Calculated properties

Mo3CrN4 (space group P-6m2), neutral Cr vacancy, 32-atom cell
functional: PBEsol
density of states N(E) averaged over approximately EF ± 0.4 eV: 0.448 states/eV per atom

indium aluminum phosphide InAlP2 (space group R3m, No. 160), (11-20) face, 8.0 Å film
functional: r2SCAN+rVV10
calculated band gap: 1.71 eV
expt.: In0.5Al0.5P (zincblende random alloy, F-43m): smallest direct gap 2.6 eV (film, low-temperature optical absorption)

PbZnS2 (space group Cm), (010) surface, 7.5 Å film
functional: LDA
remark: doubtful: it includes the strain energy of another functional's geometry
γ_surf: 0.07 J/m2

AlN (space group F-43m), (110) surface, 10.8 Å film
functional: PBEsol
ionization potential: 5.64 eV
expt.: AlN (P63mc): ionisation energy 9.5 eV (air-exposed epitaxial film, unchanged after sputter and anneal, synchrotron ARUPS)

intermetallic AgCuNiSn(110) slab (space group F-43m, No. 216), 4.4 Å film
functional: PBEsol
γ_surf: 1.06 J/m2

scandium aluminum nitride Sc3AlN4 (space group C2/m, No. 12), neutral Al vacancy (V_Al), 32-atom cell
functional: PBEsol
remark: doubtful: the moment doesn't fit the electron count, so bands are partly filled on this k-mesh
total spin moment ms of the cell: 1.199 μ_B
largest on-site spin moment: 0.127 μ_B

titanium molybdenum silicide Ti2MoSi6 (space group C222, No. 21)
functional: PBEsol
ΔHf: -0.65 eV per atom

HfZrS3Te (space group P3m1, No. 156), neutral Zr vacancy (V_Zr), 24-atom cell, from the pure elements
functional: LDA
remark: doubtful: it includes the strain energy of another functional's geometry
formation enthalpy: 5.02 eV

orthorhombic SrCuO2(001) slab, 4.0 Å film
functional: PBE
γ_surf: 0.77 J/m2

copper thallium selenide Cu2TlSe2 (space group I4/mmm, No. 139), (100) face, 3.8 Å film
functional: r2SCAN+SOC
work function: 5.03 eV

calcite-type gallium borate, neutral O vacancy (V_O), 40-atom cell, from the pure elements
functional: PBEsol
formation enthalpy: 6.00 eV

Zr2Sn2GeC3 (space group Cmm2, No. 35)
functional: PET-MAD-S 1.6 (machine-learned potential)
ΔHf: 0.34 eV per atom

intermetallic NiFe(10-10) slab (space group R-3m, No. 166), 4.4 Å film
functional: MACE-MPA-0 (machine-learned potential)
γ_surf: 2.14 J/m2

zirconium disilicide (ZrSi2), slab cut parallel to the (001) plane, about 9 Å thick
functional: PBE
cell length a: 3.704 Å
cell length b: 14.78 Å
mean nearest-neighbor separation: 2.540 Å
thickness d from the bottommost to the topmost atom: 7.608 Å

SnSiO4(100) slab (space group P-421m, No. 113), 8.9 Å film
functional: HSE06@PBE
calculated band gap: 3.76 eV

rutile-type zirconium dioxide(100) slab, 4.9 Å film
functional: PBEsol
ionization potential: 7.48 eV

intermetallic Mn3Ir(0001) slab (space group P63/mmc, No. 194), 6.0 Å film
functional: PBE
remark: doubtful
density of states N(E) averaged over approximately EF ± 0.2 eV: 1.696 states/eV per atom

Hf2CH (space group R-3m, No. 166), substitutional B on the C site (B_C), 1 in 7
functional: PBEsol
density of states N(E) averaged over approximately EF ± 0.4 eV: 0.452 states/eV per atom

Al2PSb(11-20) slab (space group P3m1, No. 156), 8.2 Å film
functional: PBEsol
mean nearest-neighbor separation: 2.416 Å
z_max − z_min of the slab's atomic positions: 7.291 Å
minimum nearest-neighbour distance: 2.317 Å

hafnium titanate (HfTiO4) (space group P21/c, No. 14), (010) face, 9.5 Å film
functional: r2SCAN
ionization potential: 7.94 eV

Hf4C3N (space group Pm-3m, No. 221), neutral N on the C site (N_C), 32-atom cell
functional: r2SCAN
mean outward relaxation of the nearest neighbours around the defect: 0.016 Å
largest displacement of a host atom: 0.021 Å

elemental silver (Ag) (space group Fm-3m, No. 225), (001) face, 6.1 Å film
functional: PBEsol
γ_surf: 1.13 J/m2
expt.: Ag (Fm-3m): mean surface energy 1.14 J/m² (crystal-vapor)

low-cristobalite gallium orthophosphate(110) slab, 14.5 Å film
functional: LDA
mean nearest-neighbor separation: 1.584 Å
z_max − z_min of the slab's atomic positions: 12.82 Å
minimum nearest-neighbour distance: 1.514 Å

lithium platinum hydride Li2PtH4 (space group I4/mmm, No. 139), substitutional In on the Pt site (In_Pt), 1 in 4
functional: PBEsol
average of the 4 shortest interatomic distances from the doping site: 1.773 Å
lattice volume change on a per-atom basis: 7.485 %

Ge5Si11 (space group Pm, No. 6)
functional: PBE0@PBE
calculated widest band gap in the vicinity of the Fermi level: 1.450 eV
calculated electronic gap between occupied and empty levels: 1.450 eV

intermetallic MnFe(101) slab (space group P4/mmm, No. 123), 11.9 Å film
functional: LDA
remark: doubtful
work function: 5.38 eV

gallium aluminum antimonide GaAlSb2 (space group P3m1, No. 156), (11-20) face, 8.8 Å film
functional: PBE0@PBE
EA: 3.45 eV

tin (Sn), slab cut parallel to the (001) plane, about 9 Å thick, with Si for the outermost Sn
functional: WC
density of states N(E) averaged over approximately EF ± 0.2 eV: 0.476 states/eV per atom

indium gallium aluminum antimonide InGaAl2Sb4 (space group P-4m2, No. 115)
functional: MACE-MPA-0+D3(BJ) (machine-learned potential)
Voigt–Reuss–Hill shear modulus: 23.13 GPa
isotropic Young's modulus in the Voigt–Reuss–Hill (VRH) scheme: 60.83 GPa
C11: 92.89 GPa
C12: 25.67 GPa
C13: 45.47 GPa
C33: 74.23 GPa

PtNiGeSi (space group Pmm2, No. 25)
functional: PBEsol
lowest optical phonon frequency at Γ (imaginary shown as negative): 126.3 cm-1

InGaAsSb (space group R3m, No. 160), substitutional Ge on the Ga site (Ge_Ga), 1 in 7
functional: PET-MAD-S 1.6 (machine-learned potential)
energy of substitution: 1.11 eV

Ti2SiGe(010) slab (space group C2/m, No. 12), 7.3 Å film
functional: revPBE
work function: 3.85 eV